{"compound": "La2AgSn8", "space_group": "P4/mmm, no. 123", "method": "r2SCAN", "absorptive part of the interband relative permittivity at 0.5 eV": 157, "absorptive part of the interband relative permittivity at 0.75 eV": 95, "absorptive part of the interband relative permittivity at 1 eV": 64, "absorptive part of the interband relative permittivity at 1.25 eV": 43, "absorptive part of the interband relative permittivity at 1.5 eV": 31, "absorptive part of the interband relative permittivity at 2 eV": 18}
{"compound": "TiRu6Si5", "space_group": "Cmmm", "method": "r2SCAN", "average net Bader charge per Ti atom [e]": 1.47, "average net Bader charge per Ru atom [e]": -0.82, "average net Bader charge per Si atom [e]": 0.69}
{"compound": "Ba4SrRu3O12", "space_group": "P63mc", "method": "r2SCAN", "n-type DOS effective mass [m₀]": 7.8, "effective density of states at the conduction band edge at 300 K [per cm³]": 5.5e+20, "energy difference from the first conduction band to the next with the same spin [eV]": 0.00, "ΔE from CBM to opposite-spin CBM [eV]": 0.06, "valence-band hole effective mass [m₀]": 4.8, "hole density-of-states effective mass [m₀]": 3.3}
{"compound": "Ca2Pt2ZnAl", "space_group": "Ibam, no. 72", "method": "r2SCAN", "CIE L*": 86, "colour parameter a*": -2, "CIE b*": 13, "chroma C*": 13}
{"compound": "La2MgAg4Zn3", "space_group": "P-4m2", "method": "r2SCAN", "Drude plasma energy ħΩ_p [eV]": 4.89, "RMS Fermi velocity [×10⁵ m/s]": 5.36, "bulk resistivity × electron mean free path [×10⁻¹⁶ Ω m²]": 11.7, "ωp,min [eV]": 4.63, "maximum plasma frequency [eV]": 5.02, "resistivity–mean free path product along the best axis [×10⁻¹⁶ Ω m²]": 10.8}
{"compound": "Ba3Ir2Ga4", "space_group": "C2/m", "method": "r2SCAN", "Fermi-level density of states [per eV per atom]": 0.60}
{"compound": "KHgNiCl6", "space_group": "C2, no. 5", "method": "r2SCAN+U+rVV10", "effective electron mass in the b direction [m₀]": 2.3, "a-axis electron effective mass [m₀]": 4.0, "electron effective mass perpendicular to the ab plane [m₀]": 24}
{"compound": "Zr2Rh6B", "space_group": "Fm-3m, no. 225", "method": "r2SCAN", "number of electrons in occupied 4d states per Zr atom": 2.8, "band center ε_4d − EF of occupied Zr states [eV]": -2.95, "number of electrons in occupied 4d states per Rh atom": 8.2, "band center ε_4d − EF of occupied Rh states [eV]": -2.91, "number of electrons in occupied 2p states per B atom": 2.4, "band center ε_2p − EF of occupied B states [eV]": -4.96}
{"compound": "Mn15SnO24", "space_group": "R-3, no. 148", "method": "r2SCAN+U", "mean atoms-in-molecules (AIM) basin volume for Mn [Å³]": 8.6, "mean atoms-in-molecules (AIM) basin volume for Sn [Å³]": 9.7, "mean atoms-in-molecules (AIM) basin volume for O [Å³]": 12.3}
{"compound": "Rb2NaScBi2", "space_group": "Ibam, no. 72", "method": "r2SCAN+rVV10", "average net Bader charge per Rb atom [e]": 0.72, "average net Bader charge per Na atom [e]": 0.78, "average net Bader charge per Sc atom [e]": 1.51, "average net Bader charge per Bi atom [e]": -1.87}
{"compound": "CsAgUSe3", "space_group": "Cmcm, no. 63", "method": "r2SCAN+rVV10", "a-axis electron effective mass [m₀]": 2.2, "electron effective mass along [001] [m₀]": 14, "effective electron mass in the b direction [m₀]": 31}
{"compound": "CaCr2O7", "space_group": "P21, no. 4", "method": "r2SCAN", "n-type DOS effective mass [m₀]": 19, "effective density of states at the conduction band edge at 300 K [per cm³]": 2.2e+21, "gap to the next-higher conduction band [eV]": 0.00, "valence-band hole effective mass [m₀]": 20, "hole density-of-states effective mass [m₀]": 14, "effective density of states in the valence band at 300 K [per cm³]": 1.3e+21}
{"compound": "Pm2Sm3PuN6", "space_group": "C2/m", "method": "r2SCAN", "closest Pu–N contact distance [Å]": 2.45, "closest Sm–N contact distance [Å]": 2.50, "closest Pm–N contact distance [Å]": 2.54}
{"compound": "RbPbPmCl6", "space_group": "P-31c, no. 163", "method": "r2SCAN+rVV10", "n-type DOS effective mass [m₀]": 13, "effective density of states at the conduction band edge at 300 K [per cm³]": 1.2e+21, "gap to the next-higher conduction band [eV]": 0.00, "valence-band hole effective mass [m₀]": 14, "hole density-of-states effective mass [m₀]": 19, "effective density of states in the valence band at 300 K [per cm³]": 2e+21}
{"compound": "Ca3Cu2Zn4", "space_group": "C2/m, no. 12", "method": "r2SCAN", "closest Cu–Zn contact distance [Å]": 2.45, "closest Ca–Cu contact distance [Å]": 3.04, "closest Ca–Zn contact distance [Å]": 3.04}
{"compound": "YGeSi", "space_group": "Cmcm, no. 63", "method": "r2SCAN", "elastic tensor component C11 [GPa]": 140, "elastic tensor component C12 [GPa]": 63.8, "elastic tensor component C13 [GPa]": 53.8, "elastic tensor component C22 [GPa]": 105, "elastic tensor component C23 [GPa]": 47.6, "elastic tensor component C33 [GPa]": 184}
{"compound": "Mg2TeS", "space_group": "P3m1, no. 156", "method": "r2SCAN+rVV10", "electron effective mass m* [m₀]": 0.27}
{"compound": "ZnN4H8Cl2", "space_group": "C2/m, no. 12", "method": "r2SCAN+rVV10", "mean atomic volume [Å3/atom]": 9.2, "experiment": "volume = 9.44 Å³/atom (diffraction)"}
{"compound": "Ra2YbTaO6", "space_group": "Fm-3m, no. 225", "method": "r2SCAN shifted to the HSE06 gap", "RI (long-wavelength limit)": 1.90, "optical dielectric constant": 3.61, "refractive index at a wavelength of 589 nm": 1.92, "Abbe value": 62, "direct absorption onset at α = 1 μm⁻¹ [eV]": 4.76, "calculated excess of the optical onset over the energy gap [eV]": 0.11}
{"compound": "Cs4Tl2O", "space_group": "R-3m, no. 166", "method": "r2SCAN", "crystal density [g/cc]": 5.46}
{"compound": "YScMgGa", "space_group": "F-43m", "method": "r2SCAN", "Drude plasma energy ħΩ_p [eV]": 2.95, "RMS Fermi velocity [×10⁵ m/s]": 3.44, "bulk resistivity × electron mean free path [×10⁻¹⁶ Ω m²]": 20.2}
{"compound": "ZnTiO3", "space_group": "Cmc21, no. 36", "method": "r2SCAN", "elastic tensor component C11 [GPa]": 352, "elastic tensor component C12 [GPa]": 96.9, "elastic tensor component C13 [GPa]": 131, "elastic tensor component C22 [GPa]": 221, "elastic tensor component C23 [GPa]": 117, "elastic tensor component C33 [GPa]": 273}
{"compound": "K2CaZr3O8", "space_group": "R3m, no. 160", "method": "r2SCAN", "number of electrons in occupied 3p states per K atom": 6.0, "mean energy of the filled potassium 3p states measured from the valence band edge [eV]": -11.60, "number of electrons in occupied 4d states per Zr atom": 1.8, "mean energy of the filled zirconium 4d states measured from the valence band edge [eV]": -2.42, "number of electrons in occupied 2p states per O atom": 5.0, "mean energy of the filled oxygen 2p states measured from the valence band edge [eV]": -1.41}
{"compound": "MoRh2Pt2", "space_group": "C2/m, no. 12", "method": "r2SCAN", "CIE L*": 89, "colour parameter a*": -1, "CIE b*": 2, "chroma C*": 2}